Simulation summary

Task: estimate the HSE06 result for LiI in P63/mmc.
Answer: average volume per atom 32 Å3/atom
In the lab, LiI (Fm-3m) shows a volume of 27.00 Å³/atom (diffraction).

Task: estimate the PBEsol+D3 result for the indium gallium telluride InGaTe₃ in Cmc2₁, #36 (uniaxially strained by +1.5% along [100]).
Answer: computed lowest direct band-gap energy E_dir 0.483 eV

Task: estimate the PBEsol result for the cadmium zinc sulfide CdZn₂S₃ in Cc, #9 (8 GPa).
Answer: average volume per atom 19 Å3/atom

Q: What does r²SCAN give for B1 yttrium mononitride (uniaxially strained by -1.5% along [001]) (remark: without LO-TO splitting)?
A: The top zone-centre optical mode is 257 cm^-1.

Task: estimate the HSE12s result for InGaNBi in P3m1, #156.
Answer: computed band gap 0.0 eV

Q: What does r²SCAN give for HP-clinoenstatite magnesium metasilicate?
A: The average volume per atom is 10 Å3/atom.
Experiment gives MgSiO3 (Pbca) a volume of 10.41 Å³/atom (diffraction).

Q: What does rMS-RPBEl give for the Pd-Ni-Cu-In compound PdNiCuIn in I4̄m2, #119?
A: The average volume per atom is 14 Å3/atom.

Q: What does MACE-MPA-0 (machine-learned potential) give for CsGeSbBr₆ in P312, #149?
A: The B_0 is 11 GPa.

Q: What does PBEsol give for the sodium copper arsenide Na₂CuAs in Cmcm, #63 (under uniaxial strain of +2% in the [001] direction, other dimensions fixed) (remark: without LO-TO splitting)?
A: The top zone-centre optical mode is 292 cm^-1.

Task: estimate the MACE-MPA-0 (machine-learned potential) result for the Zn-Rh-In compound ZnRh₂In in Fm3̄m, #225.
Answer: E_f -0.4 eV atom⁻¹

Q: What does rMS-RPBEl give for W₂Mo₂Si₅Ge₃ in I4mm, #107?
A: The average volume per atom is 14 Å3/atom.

Q: What does HSE06 give for ordered Ba₀.₈Sr₀.₂Te in I4/mmm, #139?
A: The frequency of the lowest Γ-point optical mode (negative values denote imaginary frequencies) is 26.64 cm^-1.

Q: What does PBEsol give for the manganese germanide Mn₂Ge in P6₃/mmc, #194 (under biaxial strain of -0.5% in the (0001) plane)?
A: The near-Fermi-level density of states (DOS, window half-width ≈ 0.2 eV) is 0.940 states/eV per atom, the spin polarisation near the Fermi level is -21.22 %, the maximum site-projected spin moment is 2.117 Bohr magnetons, the E_strained − E_unstrained is 0.869 meV per atom and the direction-averaged in-plane stress σ_ip (positive for tension) is -2.337 GPa.

Task: estimate the PBEsol result for the cadmium iron silicide Cd₂Fe₃Si in R3̄m, #166 (under biaxial strain of +1.6% in the (0001) plane) (remark: doubtful).
Answer: E_strained − E_unstrained 5.533 meV per atom

Q: What does r²SCAN give for YLuPAsO₈ in I4̄m2, #119 (lattice parameters set to YLuVAsO₈ values)?
A: The computed band gap is 4.8 eV.

Task: estimate the BEEF-vdW result for Zr3Se5Te in P3m1.
Answer: average volume per atom 29 Å3/atom

Q: What does HSEsol give for zirconium dialuminide in P6/mmm, #191 (uniaxially strained by -3% along [11̄00])?
A: The computed band gap is 0.0 eV.
When unstrained ZrAl2 (P63/mmc) is measured, the band gap is 0 eV (a metal, no gap).

Q: What does r²SCAN give for CdB2SiO6 in R-3?
A: The average volume per atom is 9 Å3/atom.

Task: estimate the MACE-MPA-0 (machine-learned potential) result for ordered Sr₀.₅Ca₀.₅Te in R3̄m, #166.
Answer: E_f -1.7 eV atom⁻¹

Q: What does PBEsol+SOC give for the Ti-Cu compound TiCu₃ in Pm3̄m, #221 (lattice parameters set to TiPd₃ values)?
A: The near-Fermi-level density of states (DOS, window half-width ≈ 0.2 eV) is 1.455 states/eV per atom, the maximum site-projected spin moment is 0.789 Bohr magnetons and the maximum on-site orbital magnetic moment (absolute value) is 0.009 Bohr magnetons.

Q: What does r2SCAN+rVV10 give for the Y-Au-Ag compound Y₂AuAg₃ in P4mm, #99?
A: The E_f is -0.5 eV atom⁻¹.

Task: estimate the HSE06+D3(BJ) result for diindium pentatelluride in C2/m, #12 (uniaxially strained by +2.25% along [010]).
Answer: computed lowest direct band-gap energy E_dir 1.418 eV, E_strained − E_unstrained 2.674 meV per atom and axial stress under uniaxial loading (tensile positive) 1.193 GPa

Q: What does PBEsol give for In2Ga3AsBi4 in Imm2 (on the lattice of In2Ga3AsSb4)?
A: The near-Fermi-level density of states (DOS, window half-width ≈ 0.2 eV) is 0.096 states/eV per atom.

Q: What does HISS give for TlInZnSiTe₄ in I222, #23?
A: The computed lowest direct band-gap energy E_dir is 0.685 eV.